Calculated properties

compound, space group, case, experimental value, theory, remark, result
fergusonite LuNbO4, C2/c, +2.4% uniaxial strain along [100], -, GGA-PBEsol, without LO-TO splitting, highest-frequency Γ mode without LO–TO splitting 787 1/cm
AgAuCu₂Cs₄, Pmm2, -, -, HSE, doubtful: it relaxed to a cell whose proportions differ from the given one's by over 8%, E_f 0.10 eV/atom
Al₃Fe₄, I4/mmm, under uniaxial strain of +4.5% in the [001] direction, -, HSE, -, V/N 13.6 Å3/atom
Zn₅Be₃S₇Se, P3m1, -, -, GGA-PBEsol, -, hole effective mass mh* harmonically averaged over directions 0.426 m0; GH 39.37 GPa; modulus of elasticity (Hill average) 101.7 GPa; stiffness matrix element C11 132.3 GPa; stiffness matrix element C12 56.67 GPa
orthorhombic antimony sesquioxide, Pccn, -, volume 16.56 Å³/atom (diffraction), r²SCAN, -, V/N 17.1 Å3/atom
Hg₃Na₂KSbP, R3m, -, -, PET-OMAD-S (machine-learned potential), doubtful: it relaxed to a cell whose proportions differ from the given one's by over 8%, V/N 27.1 Å3/atom
In₂PtRhTi₂, P-6m2, -, -, MS-PBEl, -, V/N 16.9 Å3/atom
TiNb2, P63/mmc, -, -, SCAN, -, V/N 17.7 Å3/atom
TaNO, C2/m, -2.4% biaxial strain in the (001) plane, unstrained TaNO (C2/m): volume 13.51 Å³/atom (diffraction), r²SCAN, -, V/N 13.0 Å3/atom
Sr4SiGeO8, F222, -, -, SevenNet-0 (machine-learned potential), -, bulk modulus 80 GPa
potassium metaaluminate, P6₃/mmc, -, "KAlO2 (cubic, Fd-3m): refractive index 1.603 (single crystal, at 589 nm)", HSE06+BSE, -, refractive index n at 589 nm with electron-hole interaction 1.825
Al₂AsSb, I-42d, (001)-plane biaxial strain: +2.4%, -, HSE, -, "calculated direct gap Eg,dir 1.602 eV"
La2Pd2PNO2, P4mm, -, -, GGA-PBEsol, -, E_f -1.62 eV/atom
Ag₂SiTe₃, P2₁/c, -, -, GGA-PBEsol, -, V/N 27.9 Å3/atom
MoV₃N₄, P-6m2, -, -, HSE, -, V/N 8.7 Å3/atom
Ca₂Cs₄Te₃S, Cm, applied [001]–[010] shear of +1.5%, -, HSE, -, calculated Eg 3.00 eV
Zn₃Mg₂Se₂Te₃, R3m, -, -, PET-MAD-S 1.6 (machine-learned potential), -, bulk modulus 46 GPa
Be₂MgAs₂, P-3m1, -, -, GGA-PBEsol, -, "calculated direct gap Eg,dir 2.421 eV"
BaPt2B2C, I4/mmm, -, -, PET-OMat-S (machine-learned potential), -, stiffness matrix element C44 61.12 GPa; Poisson's ratio νH in the Hill approximation 0.354; polycrystalline longitudinal elastic wave velocity vl 4.590 km/s; transverse elastic wave velocity in the polycrystal 2.182 km/s; Debye temperature (elastic) 300.4 K
MgSnZn2Te4, C2/m, on the lattice of CdSnZn2Te4, -, r²SCAN, -, DOS within ~0.2 eV of EF 0.130 states/eV per atom
CdSn₂Pb₃Te₆, C2/m, -, -, r²SCAN, -, avg. NN distance at the Cd site (6 neighbors) 3.100 Å
Zr2Mo3Al, R-3m, -, -, GGA-PBEsol, -, V/N 17.5 Å3/atom
Ni3Sn, P63/mmc, -0.8% biaxial strain in the (10-10) plane, -, GGA-PBEsol, -, lowest optical phonon frequency at Γ (imaginary shown as negative) 102.5 1/cm
Ga₄InRhY, P4/mmm, -, -, DFT-LDA, doubtful: it includes the strain energy of another functional's geometry, E_f -0.59 eV/atom